Computed values

| Compound | Symmetry | Case | Functional | Remark | Result | lab value |
|---|---|---|---|---|---|---|
| MoPt4Si6Zr | Pm, no. 6 | +0.75% uniaxial strain along [001] | GGA-PBEsol | - | density of states within about 0.4 eV of the Fermi energy 0.283 states/eV per atom; E_strain 0.576 meV atom⁻¹; tension-positive uniaxial stress 1.577 GPa | - |
| Al2NiTi | I4/mmm, no. 139 | - | GGA-PBE | - | lowest Γ-point phonon frequency excluding acoustic modes (imaginary reported as negative) 141.6 cm-1 | - |
| Cl6MnTi | - | two-dimensional crystal, -1.2% biaxial strain in its plane | GGA-PBEsol | - | net spin moment 0.6 μB per atom | - |
| AlB2-type LuB2 | P6/mmm | - | GGA-PBEsol | - | average volume per atom 11 Å³ per atom | volume = 11.26 Å³/atom (diffraction) |
| AgCuO6Ta2 | R32, no. 155 | +1% uniaxial strain along [0001] | HSE | - | calculated E_g^dir 2.086 eV | - |
| rock-salt lead selenide | Fm-3m, no. 225 | - | DFT-LDA | - | bulk modulus K 59 GPa | bulk modulus = 48.5 GPa |
| B2 YZn | Pm-3m, no. 221 | - | optB86b-vdW | without LO-TO splitting | maximum zone-center phonon frequency (no LO-TO splitting) 145 cm-1 | - |
| W2MoSi6 | C222 | +2.4% biaxial strain in the (100) plane | MACE-MPA-0 (machine-learned potential) | - | E_strain 28.49 meV atom⁻¹; average in-plane stress (tensile positive) 13.26 GPa | - |
| schiavinatoite (BNbO4) | - | - | GGA-PBEsol | - | static dielectric constant 17 | - |
| CaCu5-type Co5Y | - | -1.5% biaxial strain in the (10-10) plane | GGA-PBE | - | density of states within about 0.2 eV of the Fermi energy 1.580 states/eV per atom; spin polarization near E_F -78.65 %; largest single-site spin moment (m_max) 1.517 Bohr magnetons; E_strain 4.578 meV atom⁻¹; average in-plane stress (tensile positive) -3.620 GPa | unstrained Co5Y (CaCu5 type, P6/mmm): ordered moment = 1.72 μB (for Co, 3g site, neutron diffraction) |
| CGe4Si3Sn2 | R3m, no. 160 | - | GGA-PBEsol | doubtful | density of states within about 0.2 eV of the Fermi energy 0.159 states/eV per atom | - |
| CuO2Tl | P63/mmc, no. 194 | at 12 GPa | GGA-PBE | - | enthalpy difference with respect to the P4/mmm structure 30.60 meV atom⁻¹ | - |
| GeSi2C2Sn | P3m1 | +2.25% biaxial strain in the (0001) plane | GGA-PBEsol | - | out-of-plane strain normal to (0001) -0.804 % | - |
| boron nitride | Fmm2, no. 42 | - | GFN1-xTB (tight binding) | - | relative energy vs. the P-6m2 polymorph 0.12 meV atom⁻¹ | - |
| CrTe4V | P2/m, no. 10 | +1.8% shear strain between [010] and [001] | rev-vdW-DF2 | - | avg. NN distance r_NN 2.687 angstrom; shortest V–neighbor distance in the first coordination shell 2.698 angstrom; d_max from V to its first coordination shell 2.713 angstrom | - |
| LuPd3 | Pm-3m, no. 221 | - | PBE+SOC | - | density of states within about 0.2 eV of the Fermi energy 0.570 states/eV per atom; average electron speed at the Fermi level 4.068 10⁵ m/s | - |
| AgBrClNa | R3m, no. 160 | - | MACE-MPA-0 (machine-learned potential) | - | lowest Γ-point phonon frequency excluding acoustic modes (imaginary reported as negative) 46.06 cm-1 | - |
| HgIn5 | P-6m2, no. 187 | - | PET-OMAD-S (machine-learned potential) | without LO-TO splitting | maximum zone-center phonon frequency (no LO-TO splitting) 106 cm-1 | - |
| CrN2Ti | P4/mmm, no. 123 | on the lattice of CrZrN2 | DFT-LDA | - | net spin moment 0.7 μB per atom | - |
| GePdTi | P-62m, no. 189 | -2% biaxial strain in the (0001) plane | GGA-PBEsol | - | a 6.427 angstrom; c 3.779 angstrom; D_calc 8.363 g/cm^3; avg. NN distance r_NN 2.521 angstrom; shortest Ti–neighbor distance in the first coordination shell 2.678 angstrom; d_max from Ti to its first coordination shell 3.007 angstrom | unstrained GePdTi (P-62m): a = 6.603, c = 3.7 Å (X-ray diffraction) |
| antifluorite lithium telluride | Fm-3m, no. 225 | at 0.5 GPa | GGA-PBEsol | - | conduction-band effective mass 0.34 m_0 | - |
| F3Li2Na | P2/m, no. 10 | -0.5% biaxial strain in the (010) plane | GGA-PBEsol | - | conduction-band effective mass 0.72 m_0 | - |
| ordered Cd0.5Zn0.5SiO3 | R3, no. 146 | +3% biaxial strain in the (0001) plane | GLLB-SC | - | calculated bandgap 5.0 eV | - |
| GeNiPtSi | Pm, no. 6 | -2.4% biaxial strain in the (001) plane | GGA-PBE | - | d_max from Pt to its first coordination shell 3.010 angstrom; out-of-plane strain normal to (001) 2.735 % | - |